Q: What does PBE+D3 give for Al2PSb (P-4m2) (+1.2% uniaxial strain along [100]) (remark: without LO-TO splitting)?
A: The highest-frequency Γ mode without LO–TO splitting is 380 1/cm.

Task: estimate the PET-MAD-S 1.6 (machine-learned potential) result for AlSb (aluminum antimonide) (ε_biax = +3% in the (001) plane) (remark: without LO-TO splitting).
Answer: highest-frequency Γ mode without LO–TO splitting 295 1/cm
In experiments on unstrained AlSb (F-43m), the highest zone-centre phonon is 319 cm⁻¹ (infrared reststrahlen reflectivity).